{"formula": "rhombohedral Sn₂GeSi(112̄0)", "sg": "R3m", "case": "4.3 Å film, hydrogen-capped", "xc": "PBE", "ionization energy [eV]": 5.0}
{"formula": "tetragonal WB(1 1 0)", "case": "4.4 Å film", "xc": "r2SCAN", "density of states within about 0.2 eV of the Fermi level [states/eV per atom]": 0.355}
{"formula": "monoclinic PdCo₂IrSi₈ (palladium cobalt iridium silicide)", "sg": "P2/m", "xc": "r2SCAN+rVV10", "density of states within about 0.4 eV of the Fermi level [states/eV per atom]": 0.247}
{"formula": "Gd2O2Se", "sg": "P-3m1", "xc": "SevenNet-l3i5 (machine-learned potential)", "volume [Å³ per atom]": 18, "measured": "volume = 17.81 Å³/atom (diffraction)"}